Formula; Symmetry; System; experiment; Functional; Remark; Result
CaCd2As2; P-3m1; neutral Cd interstitial, 30-atom cell; -; LDA; doubtful: a missing or small moment may come from starting with too little spin, or none; "total magnetization of the cell 0.000 μB; maximum site-projected spin moment 0.000 μB"
BeZn; R-3m; -; -; SCAN; -; N(E) within ~0.4 eV of E_F 0.170 states/eV per atom
WMo2Ni2(100) slab; No. 12; 15.9-Å-thick slab; -; GGA-PBE; -; N(E) within ~0.2 eV of E_F 0.871 states/eV per atom
stishovite (silicon(IV) oxide); No. 136; -; volume = 7.79 Å³/atom (diffraction); r²SCAN+D3(BJ)-ATM; -; atomic volume 7.7 Å³/atom
ScAg; -; (110) slab, approximately 12 Å thick, with Cd on the outermost Sc sites; -; PW91; -; N(E) within ~0.2 eV of E_F 0.703 states/eV per atom
ordered InP0.5As0.5(100) slab; No. 31; 8.6-Å-thick slab; -; r²SCAN+D3(BJ); -; theoretical min. direct gap 1.315 eV
ordered Ta0.25Nb0.75C(11-20) slab; No. 166; 7.9-Å-thick slab; -; GGA-PBEsol; -; vacuum work function 3.93 eV
PtPdSn8(100) slab; No. 21; 13.1-Å-thick slab; -; GGA-PBE; -; "average nearest-neighbor distance ⟨d_NN⟩ 2.747 Å; z_max − z_min of the slab's atomic positions 12.51 Å; smallest interatomic separation 2.675 Å"
ordered Ge0.25Si1.75C; No. 156; neutral vacant Si site (site 3 of 7), 36 atoms per supercell; -; rev-vdW-DF2; -; "avg. 1NN radial relaxation around the defect (+ outward, − inward) 0.001 Å; maximum atomic displacement in the host lattice 2.905 Å"
GeHfSn4N8; No. 6; -; -; r²SCAN; doubtful: it includes the strain energy of another functional's geometry; ΔH_f -0.12 eV/atom
GdYGe2; No. 38; -; -; GGA-PBEsol; -; net spin moment 1.79 Bohr magnetons per atom
Sc2O3; R-3c; -; Sc2O3 (Ia-3): volume = 11.96 Å³/atom (diffraction); AM05; -; atomic volume 11.6 Å³/atom
elemental iron (Fe); -; (0001) slab, approximately 10 Å thick, with Ni on the outermost Fe sites; -; GGA-PBE; doubtful; vacuum work function 4.91 eV
NbSSe; -; neutral S on the Se site in a sheet, 36 atoms per supercell; -; GFN1-xTB (tight binding); -; theoretical energy gap between occupied and unoccupied states 0.000 eV
cubic ruthenium diselenide(001) slab; -; 5.9-Å-thick slab; -; GGA-PBE; -; ionization potential 4.77 eV
In5NP3As; Imm2; (010) surface, 8.2 Å film; -; r²SCAN; -; ionization potential 5.10 eV
titanium(IV) oxide (TiO2); No. 62; (010) surface plane, 5.7-Å-thick slab; TiO2 (anatase, I41/amd): ionisation energy = 7.3 eV (valence band maximum relative to vacuum); HSE; -; ionization potential 8.91 eV
Bi3SbSe3Te3; No. 8; 2D form, 2-layer-thick film; -; PBE+D3(BJ); -; cleaving energy 0.43 J/m2
AgCuCl2; No. 156; -; -; PBE+D3; -; CBM effective mass 0.20 m0
HfZrSi2; P21/m; (010) surface, 7.6 Å film; -; PET-MAD-S 1.6 (machine-learned potential); -; surface energy σ 2.01 J/m2
Sr2TiSnO6(100) slab; No. 87; 11.2-Å-thick slab; -; SCAN; -; theoretical min. direct gap 3.086 eV
β-tungsten diphosphide(010) slab; -; 11.1-Å-thick slab; -; GGA-PBE; -; N(E) within ~0.2 eV of E_F 0.370 states/eV per atom
BiYO2Te; No. 107; neutral vacant Y site, 25 atoms per supercell; -; GGA-PBE; doubtful: the moment doesn't fit the electron count, so bands are partly filled on this k-mesh; "total magnetization of the cell 0.559 μB; maximum site-projected spin moment 0.121 μB"
NbMo2; -; (10-10) film, about 12 Å thick ({211} on the underlying cubic axes), with Ta for the outermost Mo; -; GGA-PBEsol; -; N(E) within ~0.2 eV of E_F 0.913 states/eV per atom
CSi3; P3m1; (11-20) surface, 6.8 Å film; -; GGA-PBE; -; surface energy σ 0.63 J/m2
FePd3Cu3Al; No. 115; -; -; GGA-PBEsol; -; "a 3.694 Å; unit cell dimension c 7.595 Å"
AlBN2(11-20) slab; No. 156; 7.1-Å-thick slab; -; vdW-DF-cx; -; theoretical min. direct gap 2.142 eV
SrBiS2F; No. 129; 2D form, 2-layer-thick film; -; optB88-vdW; -; ionization potential 5.46 eV
zinc-blende AlAs; F-43m; (110) surface, 10.1 Å film; AlAs (F-43m): ionisation energy = 6 eV; HSE06@PBE; -; ionization potential 5.73 eV
TaWSi4(010) slab; No. 65; 8.0-Å-thick slab; -; GGA-PBEsol; -; surface energy σ 2.43 J/m2
ordered PtS0.4Se1.6; No. 1; neutral vacant S site (site 1 of 2), 30 atoms per supercell; -; GFN1-xTB (tight binding); -; N(E) within ~0.4 eV of E_F 0.378 states/eV per atom
ordered Hf0.5Ti0.5O2(010) slab; No. 18; 7.6-Å-thick slab; -; GGA-PBEsol; -; EA 3.90 eV